{"formula": "PbRu2O6", "sg": "P-31m", "case": "on the lattice of PbMn2O6", "xc": "PBEsol+DMFT", "largest long-lived d-shell local moment in the paramagnetic state [μ_B]": 1.128, "maximum equal-time d-shell moment [μ_B]": 1.847, "quasiparticle mass enhancement factor m*/mb": 2.403}
{"formula": "Sr2CdO3", "sg": "Immm", "case": "on the lattice of Ca2CdO3", "xc": "r2SCAN", "static k value": 12.5}
{"formula": "InGa4BAs6", "sg": "P3m1", "xc": "PBEsol", "Hill shear modulus [GPa]": 40.07, "VRH-averaged elastic modulus E [GPa]": 101.2, "C11 [GPa]": 123.9, "C12 [GPa]": 45.34, "C13 [GPa]": 36.43, "C33 [GPa]": 157.2}
{"formula": "MgZnCuInS4", "sg": "I-4", "xc": "r2SCAN", "ρ [g/cm^3]": 3.890, "avg. NN distance rNN [Å]": 2.357, "lattice parameter a [Å]": 5.539, "lattice parameter c [Å]": 11.03, "mean separation ⟨d⟩ between magnesium and its 4 closest neighbors [Å]": 2.445, "mean separation ⟨d⟩ between zinc and its 4 closest neighbors [Å]": 2.344}
{"formula": "CoB", "sg": "P-6m2", "case": "in the RuB lattice", "xc": "optB88-vdW", "density of electronic states g(E) within roughly 0.2 eV on either side of the Fermi level [states/eV per atom]": 0.759, "average band velocity magnitude at EF [10⁵ m/s]": 2.429, "spin polarization ratio near the Fermi energy [%]": -19.40, "max. atomic spin moment ms [μ_B]": 0.343}
{"formula": "PoGa2Se4", "sg": "I4/m", "xc": "r2SCAN", "V/N [Å³ per atom]": 27.7}
{"formula": "AgPbAlTe3", "sg": "Cm", "case": "in the AgCdAlTe3 lattice", "xc": "r2SCAN", "remark": "without LO-TO splitting", "top zone-centre optical mode [cm^-1]": 360}
{"formula": "SrPtTe", "sg": "I4_1md", "xc": "PET-OMat-S (machine-learned potential)", "Hill shear modulus [GPa]": 18.50, "VRH-averaged elastic modulus E [GPa]": 50.30, "C11 [GPa]": 88.16, "C12 [GPa]": 32.09, "C13 [GPa]": 47.88, "C33 [GPa]": 116.2}
{"formula": "Ta2WAl", "sg": "P4/mmm", "xc": "PBEsol", "room-temperature resistivity [μΩ cm]": 24.3}
{"formula": "HfZr3Se6Te2", "sg": "P3m1", "case": "under biaxial strain of +0.75% in the (0001) plane", "xc": "rVV10", "lowest optical phonon frequency at Γ (imaginary shown as negative) [cm^-1]": 15.86}
{"formula": "BaSrPtGe", "sg": "R3m", "xc": "PBEsol", "C13 [GPa]": 5.93, "C33 [GPa]": 20.95, "C44 [GPa]": 2.52, "polarization-averaged intraband plasma energy [eV]": 2.237, "intraband plasma energy for polarisation parallel to the basal plane [eV]": 2.722, "bulk resistivity × MFP, directional mean [10⁻¹⁶ Ω m²]": 47.84}
{"formula": "ZrIrIn5", "sg": "P4/mmm", "xc": "PET-MAD-S 1.6 (machine-learned potential)", "bulk modulus B [GPa]": 79}
{"formula": "Ag2CdGeS2Te2", "sg": "Fmm2", "xc": "LDA", "density of electronic states g(E) within roughly 0.2 eV on either side of the Fermi level [states/eV per atom]": 0.076}
{"formula": "Nb2V3Fe", "sg": "R-3m", "case": "-1.5% biaxial strain in the (0001) plane", "xc": "HSE06", "strain energy [meV atom⁻¹]": 6.281, "average in-plane stress (tensile positive) [GPa]": -4.721}
{"formula": "AgAlGeO4", "sg": "I-4", "xc": "MACE-MPA-0 (machine-learned potential)", "bulk modulus B [GPa]": 60}
{"formula": "Ti2Ga", "sg": "P63/mmc", "xc": "PBEsol", "V/N [Å³ per atom]": 15.5, "experiment": "volume = 16.15 Å³/atom (diffraction)"}
{"formula": "Ta3As", "sg": "Pm-3n", "xc": "BEEF-vdW", "bulk modulus B [GPa]": 190}
{"formula": "beta-Ga2O3", "sg": "C2/m", "case": "+2% biaxial strain in the (001) plane, other dimensions held", "xc": "r2SCAN", "avg. NN distance rNN [Å]": 1.879, "shortest O–neighbor distance in the first coordination shell [Å]": 1.846, "distance from oxygen to the furthest atom in its first coordination sphere [Å]": 2.112}
{"formula": "Fe2AlSi", "sg": "Fm-3m", "xc": "r2SCAN", "ρ [g/cm^3]": 6.483, "avg. NN distance rNN [Å]": 2.403, "mean separation ⟨d⟩ between iron and its 8 closest neighbors [Å]": 2.403}
{"formula": "LiZnN", "sg": "F-43m", "xc": "TPSS", "V/N [Å³ per atom]": 9.8, "experiment": "volume = 9.67 Å³/atom (diffraction)"}
{"formula": "LaScTe", "sg": "P4/nmm", "xc": "PBEsol", "calculated energy gap [eV]": 0.00}
{"formula": "V2Pt3Zn", "sg": "P4/mmm", "xc": "PBEsol+DMFT", "largest long-lived d-shell local moment in the paramagnetic state [μ_B]": 0.394, "maximum equal-time d-shell moment [μ_B]": 1.952, "quasiparticle mass enhancement factor m*/mb": 1.365}
{"formula": "In5AlAs3Bi3", "sg": "P3m1", "case": "-3% uniaxial strain along [11-20], other dimensions held", "xc": "PBEsol", "lowest optical phonon frequency at Γ (imaginary shown as negative) [cm^-1]": 16.01}
{"formula": "Rb2I2BrCl", "sg": "Cm", "case": "1 + 1 superlattice", "xc": "r2SCAN", "one-third of the trace of the high-frequency dielectric tensor": 3.149, "polarization-averaged long-wavelength refractive index": 1.775}
{"formula": "RuPdSi", "sg": "F-43m", "xc": "SOGGA", "remark": "without LO-TO splitting", "top zone-centre optical mode [cm^-1]": 380}
{"formula": "Mg2Cd2ZnTe5", "sg": "R3m", "case": "+3.38% [0001]/[1-100] shear strain", "xc": "r2SCAN", "lowest optical phonon frequency at Γ (imaginary shown as negative) [cm^-1]": 20.78}
{"formula": "BaNiZn", "sg": "P6_3/mmc", "xc": "MACE-MPA-0 (machine-learned potential)", "bulk modulus B [GPa]": 36}
{"formula": "Al4InP4Sb", "sg": "I-4", "xc": "HSE06", "formation energy from the elements [eV per atom]": -0.55}
{"formula": "Pt8NiPd", "sg": "P4/m", "case": "under biaxial strain of -1.6% in the (001) plane", "xc": "EAM (force field)", "lowest optical phonon frequency at Γ (imaginary shown as negative) [cm^-1]": 83.94}
{"formula": "V3Cu", "sg": "Cmmm", "xc": "LDA (VWN)", "density of electronic states g(E) within roughly 0.2 eV on either side of the Fermi level [states/eV per atom]": 0.944, "average band velocity magnitude at EF [10⁵ m/s]": 3.187}
{"formula": "Al3PSb2", "sg": "I-4m2", "xc": "HSE06", "calculated energy gap [eV]": 1.51}
{"formula": "Mn5SSe3Te", "sg": "R3m", "xc": "SevenNet-l3i5 (machine-learned potential)", "remark": "not the ground state; without LO-TO splitting", "top zone-centre optical mode [cm^-1]": 280}